Calculated properties

Sn₂GeSi in Pmm2, -1.5% uniaxial strain along [100] by GGA-PBE → calculated band gap 0.00 eV
Ga₆AlP₃As₄ in R3m by r²SCAN → calculated band gap 1.35 eV
CdZnSe₂ in P3m1 by HSE → calculated band gap 1.79 eV [experimental value: CdZnSe2 (alloy, F-43m): band gap = 2.1 eV (experimental value quoted from Adachi's 2009 compilation)]
2H-SiC in P63mc, +3% biaxial strain in the (0001) plane by HSE → calculated band gap 3.33 eV [experimental value: unstrained SiC (2H, P63mc): band gap = 3.3 eV (298 K, indirect, approximate)]
Al₂O₃ (aluminum(III) oxide) in R3m, -1.2% uniaxial strain along [0001] by HSE06@PBE → calculated band gap 6.02 eV [experimental value: unstrained Al2O3 (phase not stated): band gap = 9.0 eV (approximate)]
3R-WS2 in R3m by HSE06@PBE → calculated band gap 1.36 eV [experimental value: optical gap = 2.07 eV (3R)]
Cu₂NiSn in Pm, -0.5% uniaxial strain along [100] by GGA-PBEsol → calculated band gap 0.00 eV
hexagonal tungstia in P6/mmm by HSE → calculated band gap 1.68 eV [experimental value: WO3 (hexagonal, P6/mmm): band gap = 2.74 eV (nanostructure, UV-vis diffuse reflectance)]
SnPb₃Se₂Te₂ in Pm by r2SCANh → calculated band gap 1.00 eV
TiMo₃N₂ in Imm2, +2% biaxial strain in the (001) plane by GGA-PBE → calculated band gap 0.00 eV
AgBiI₄ (silver tetraiodobismuthate) in Imma, +1.5% shear strain between [100] and [001] by PBE0@PBE → calculated band gap 2.69 eV [experimental value: unstrained AgBiI4 (rudorffite, hexagonal setting, R-3m): band gap = 1.72 eV (powder, UV-vis diffuse reflectance)]
SrHfO₃ (strontium hafnium oxide) in Pm-3m, at 20 GPa by HSE → calculated band gap 5.49 eV [experimental value: SrHfO3 (cubic perovskite, Pm-3m) at ambient pressure: band gap = 6.1 eV]
Mo₂SeS₃, isolated sheet by r²SCAN → calculated band gap 1.85 eV
GeGaSbTe4, sheet by RPBE+SOC (remark: doubtful: the gap is so narrow that the bands may be crossed or inverted) → calculated band gap 0.02 eV
Sn₃S₂Se₄ in P3m1 by GGA-PBE → calculated band gap 0.60 eV
2H-tungsten(IV) telluride by HSE06@PBE → calculated band gap 1.18 eV [experimental value: WTe2 (Pmn21): band gap = 0.07 eV (nanostructure, 1 layer, micro-focus laser ARPES at 30-40 K)]
Ga₄PAs₃ in P3m1 by LDA → calculated band gap 0.21 eV [experimental value: Ga4PAs3 (alloy, F-43m): band gap = 1.72 eV (film, photoluminescence)]
B2 PdTi by LDA → calculated band gap 0.00 eV
YScTa2O8 in P2, -0.8% biaxial strain in the (001) plane by HSEsol → calculated band gap 5.74 eV
TaNbRu₅Co in Pmm2 by GGA-PBE → calculated band gap 0.00 eV
Hf2VSnSe8 in P-3m1 by PBE+D3(BJ) → calculated band gap 0.00 eV
paraelectric lithium metaniobate in R-3c, at 9 GPa by HSE06@PBE → calculated band gap 4.65 eV [experimental value: LiNbO3 (R3c) at ambient pressure: band gap = 4.0 eV (approximate)]
MgCdZn₂S₄ in P3m1, +1.5% uniaxial strain along [0001] by PBE0@PBE → calculated band gap 3.41 eV
face-centered cubic palladium, -3% biaxial strain in the (110) plane by revPBE → calculated band gap 0.00 eV [experimental value: unstrained Pd (Fm-3m): band gap = 0 eV (a metal, no gap)]